{"formula": "cesium sodium osmium oxide CsNaOsO₄", "sg": "I-4", "case": "uniaxial strain ε = +1% along [001]", "xc": "HSE06", "calculated smallest direct gap [eV]": 2.463, "energy relative to the unstrained cell [meV/atom]": 0.352, "uniaxial stress, positive in tension [GPa]": 0.178}
{"formula": "Zn₇PbSe₇Te", "sg": "P3m1", "xc": "HSE06", "calculated smallest direct gap [eV]": 1.609}
{"formula": "potassium lanthanum hafnium oxide KLaHf₂O₆", "sg": "Amm2", "case": "relaxed from the Cm phase", "xc": "PBE0@PBE", "calculated smallest direct gap [eV]": 6.384}
{"formula": "Pb₈S₅SeTe₂", "sg": "P2/m", "case": "uniaxial strain ε = +4.5% along [001]", "xc": "HSE06", "calculated smallest direct gap [eV]": 0.568, "energy relative to the unstrained cell [meV/atom]": 9.119, "uniaxial stress, positive in tension [GPa]": 2.450}
{"formula": "N", "sg": "P2₁", "case": "P = 4 GPa", "xc": "HSE06+D3", "calculated smallest direct gap [eV]": 8.829, "experiment": "N2 (Pa-3): optical gap 8.5 eV (film, 6 K, VUV absorption)"}
{"formula": "Rn", "sg": "Fm-3m", "xc": "r2SCAN+D3(BJ)", "calculated smallest direct gap [eV]": 5.523}
{"formula": "YGaI₂Cl₂", "sg": "P-1", "case": "(001) plane strained biaxially by +2%", "xc": "r2SCAN", "calculated smallest direct gap [eV]": 2.095}
{"formula": "lanthanum gold oxide LaAuO₂", "sg": "Pnnm", "case": "(010) plane strained biaxially by +1.5%", "xc": "MN12-SX", "calculated smallest direct gap [eV]": 3.552}
{"formula": "calcium hafnium oxide Ca₂HfO₄", "sg": "I4/mmm", "xc": "DD-RSH-CAM", "calculated smallest direct gap [eV]": 6.629}
{"formula": "lead cadmium sulfide Pb₃Cd₅S₈", "sg": "P3m1", "xc": "HSE06", "calculated smallest direct gap [eV]": 2.239}
{"formula": "B-Ta₂O₅", "sg": "C2/c", "xc": "r2SCAN", "calculated smallest direct gap [eV]": 3.791, "experiment": "Ta2O5 (Amm2): band gap 4.0 eV (powder, diffuse reflectance)"}
{"formula": "S", "sg": "P3₂21", "xc": "evGW0@r2SCAN", "calculated smallest direct gap [eV]": 4.406}
{"formula": "barium vanadium oxide Ba₃V₂O₈", "sg": "R-3m", "case": "(0001) plane strained biaxially by -1%", "xc": "GW (G0W0@r2SCAN)", "calculated smallest direct gap [eV]": 6.489, "experiment": "unstrained Ba3V2O8 (R-3m): band gap 3.8 eV (powder, diffuse reflectance)"}
{"formula": "silver indium telluride AgInTe₂", "sg": "I-42d", "xc": "HSE06", "calculated smallest direct gap [eV]": 0.986, "experiment": "smallest direct gap 1.12 eV (300 K, absorption)"}
{"formula": "Ga₃Al₅P₇As", "sg": "R3m", "case": "(0001) plane strained biaxially by +0.75%", "xc": "HSE06", "calculated smallest direct gap [eV]": 2.579, "energy relative to the unstrained cell [meV/atom]": 1.141, "mean in-plane stress, positive in tension [GPa]": 2.128}
{"formula": "CuAl2PTe2", "sg": "I-4m2", "xc": "TASK", "calculated smallest direct gap [eV]": 1.409}
{"formula": "cesium strontium bismuth bromide CsSrBiBr₆", "sg": "P-31c", "xc": "LAK", "calculated smallest direct gap [eV]": 4.325}
{"formula": "Pb2Cd2S3Se", "sg": "Pmm2", "xc": "CAM-B3LYP", "calculated smallest direct gap [eV]": 4.300, "median energy of the optical transitions [eV]": 8.130}
{"formula": "GeH₃BCl₅PSn", "sg": "P2₁/m", "case": "P = 1 GPa", "xc": "PBEsol+D3", "calculated smallest direct gap [eV]": 1.861}
{"formula": "lead cadmium tin telluride Pb₆CdSnTe₈", "sg": "P2/m", "xc": "HSE06", "calculated smallest direct gap [eV]": 0.940}
{"formula": "Zr₂SOH₂Br₂", "sg": "Pm", "xc": "r2SCAN+D3(BJ)", "calculated smallest direct gap [eV]": 2.923}
{"formula": "BaSrTi₂Sn₄O₁₂", "sg": "I4mm", "case": "(001) plane strained biaxially by +1%", "xc": "M06-2X", "calculated smallest direct gap [eV]": 6.359}
{"formula": "C₅H₅NO₃S", "sg": "P2₁/c", "xc": "vdW-DF-C09", "calculated smallest direct gap [eV]": 2.638}
{"formula": "indium aluminum telluride InAlTe₂", "sg": "I4/mcm", "xc": "MN12-SX", "calculated smallest direct gap [eV]": 1.207}
{"formula": "C₄H₁₁NO₂Te", "sg": "Pmn2₁", "xc": "PBE0-1/3+SOC", "calculated smallest direct gap [eV]": 5.522}
{"formula": "β-Si₃N₄", "case": "uniaxial [0001] strain of -2.4%, laterally clamped", "xc": "HSE06@PBE", "calculated smallest direct gap [eV]": 6.373, "experiment": "unstrained Si3N4 (Fd-3m): band gap 5.05 eV"}
{"formula": "tantalum titanium oxide Ta₂TiO₆", "sg": "Cm", "xc": "r2SCAN-L", "calculated smallest direct gap [eV]": 0.329}
{"formula": "calcium arsenide CaAs", "sg": "P-62m", "case": "uniaxial strain ε = -1% along [0001]", "xc": "HSE06", "calculated smallest direct gap [eV]": 1.537}
{"formula": "BTe₃O₃F₁₅", "sg": "P6₃/m", "case": "(0001) plane strained biaxially by +1.5%", "xc": "GW (G0W0@r2SCAN)", "calculated smallest direct gap [eV]": 9.111}
{"formula": "In₂TeSe", "sg": "Fmmm", "case": "(010) plane strained biaxially by -0.75%", "xc": "r2SCAN", "remark": "doubtful: the gap is so narrow that the bands may be crossed or inverted", "calculated smallest direct gap [eV]": 0.126}
{"formula": "calcium aluminum telluride Ca₂Al₂Te₅", "sg": "P-3m1", "case": "(0001) plane strained biaxially by +0.8%", "xc": "HSE06+D3", "calculated smallest direct gap [eV]": 1.009, "energy relative to the unstrained cell [meV/atom]": 1.280, "mean in-plane stress, positive in tension [GPa]": 0.579}
{"formula": "NaAgZnSnS4", "sg": "I-4", "xc": "WC", "calculated smallest direct gap [eV]": 0.902}